Simulation summary

Crystal	Space group	Case	Theory	Result	lab value
cubic SrTiO3	Pm-3m	+2.25% uniaxial strain along [111]	optB88-vdW	cell volume per atom 12.3 Å3/atom	unstrained SrTiO3 (Pm-3m): volume = 11.85 Å³/atom (diffraction)
InAlSb2	R3m	+6.75% shear strain between [11-20] and [0001]	LAK	E(ε) − E(0) 12.02 meV/atom; shear component of the stress tensor 1.647 GPa	-
Al4P2AsSb	Pmm2	-3% biaxial strain in the (010) plane, other dimensions held	GFN1-xTB (tight binding)	E(ε) − E(0) 21.11 meV/atom; direction-averaged in-plane stress σ$_{ip}$ (positive for tension) -5.530 GPa	-
Sn$_5$Si$_3$	P3m1	-	PET-OMAD-S (machine-learned potential)	elastic constant C$_{44}$ 18.54 GPa	-